Calculated properties

hexagonal BaCaAs2 (space group P-6m2, #187) was studied in HSE, where its lattice constant a equals 4.779 Å, its lattice constant c equals 6.370 Å, its density equals 4.312 g/cm³, its mean distance to the nearest neighbour equals 2.862 Å, its shortest distance from As to its first shell of neighbours equals 2.526 Å and its longest distance from As to its first shell of neighbours equals 2.526 Å.
Ga2AsSb (space group R-3m) was studied in r²SCAN, where its energy of formation equals 0.01 eV/atom.
Within r2SCAN+D3(BJ), orthorhombic Na2AgAuF8 (space group Fmmm, #69) is found to have an energy of formation of -1.90 eV/atom.
Within r²SCAN, Nb2GaC MAX phase (space group P63/mmc, #194) (-0.75% biaxial strain in the (0001) plane) (remark: without LO-TO splitting) is found to have a top optical phonon of 640 cm-1.
tetragonal Fe2Pd3Au (space group P4/mmm, #123) was studied in r²SCAN (remark: without LO-TO splitting), where its top optical phonon equals 250 cm-1.
Within DFT-LDA, trigonal ReWS3Se (space group P3m1, #156) is found to have a density of states within about 0.2 eV of the Fermi level of 0.387 states/eV per atom.
hexagonal Cd4Pt2InAl (space group P-6m2, #187) was studied in r²SCAN, where its energy of formation equals -0.41 eV/atom.
triclinic Li2ScTlS2Se2 (space group P1, #1) was studied in GGA-PBEsol, where its transverse speed of sound in a polycrystal equals 1.575 km/s and its elastic Debye temperature equals 182.0 K.
tetragonal Cs4BaSr3Bi4 (space group I-42m, #121) (-1.6% biaxial strain in the (001) plane) was studied in PET-OMat-S (machine-learned potential), where its volume equals 51.9 Å³/atom.
Ag2SeI4 (space group I4/m) was studied in GGA-PBEsol (remark: doubtful), where its hole mass (harmonic mean over directions) equals 0.927 m_e.
Within PET-OMat-S+D3(BJ) (machine-learned potential), tetragonal MgHgTe2 (space group P-4m2, #115) (+0.5% biaxial strain in the (001) plane) is found to have a lowest optical phonon at the zone centre (negative if imaginary) of 25.12 cm⁻¹.
cubic Sr3BaO4 (space group Pm-3m, #221) was studied in sX-LDA, where its calculated band gap equals 3.65 eV.
tetragonal TaCo2B2 (space group I4/mmm, #139) was studied in revTPSS, where its density of states within about 0.2 eV of the Fermi level equals 0.544 states/eV per atom.
Within PET-MAD-S 1.6 (machine-learned potential), tetragonal Au2AgAl (space group P4/mmm, #123) (remark: without LO-TO splitting) is found to have a top optical phonon of 256 cm-1.
Within HSE, Si (space group Ia-3) (-1% biaxial strain in the (111) plane) is found to have a volume of 17.8 Å³/atom. In experiments on unstrained Si (Ia-3), the volume is 18.26 Å³/atom (diffraction).
cubic Zn4SSe3 (space group P-43m, #215) (at 6 GPa) was studied in DFT-LDA, where its calculated smallest direct gap equals 1.733 eV.
tetragonal V2In (space group I4/mmm, #139) (-3% biaxial strain in the (001) plane) was studied in r2SCAN+SOC, where its density of states within about 0.2 eV of the Fermi level equals 0.600 states/eV per atom, its mean Fermi velocity equals 4.014 10⁵ m/s, its energy relative to the unstrained cell equals 26.75 meV/atom and its mean in-plane stress, positive in tension equals -9.251 GPa.
orthorhombic InSi (space group Cmcm, #63) was studied in LAK, where its density of states within about 0.2 eV of the Fermi level equals 0.394 states/eV per atom.
Sn2PbSi (space group I-42d) (-2% uniaxial strain along [110]) was studied in r²SCAN (remark: without LO-TO splitting), where its top optical phonon equals 330 cm-1.
tetragonal ScPtPd2 (space group P4/mmm, #123) was studied in GGA-PBEsol, where its bulk modulus equals 187 GPa.
orthorhombic PdNO2Br6 (space group Cmmm, #65) (at 1.5 GPa) was studied in PBEsol+SOC, where its density of states within about 0.2 eV of the Fermi level equals 0.790 states/eV per atom.
Within r2SCAN+D3(BJ), BaB2GeO6 (space group R-3) is found to have a volume of 11.6 Å³/atom.
In2Al3As3P2 (space group Imm2) was studied in CHGNet 0.3.0 (machine-learned potential), where its volume equals 24.6 Å³/atom.
Within GGA-PBEsol, orthorhombic TiSi (space group Cmcm, #63) is found to have a volume of 14.5 Å³/atom.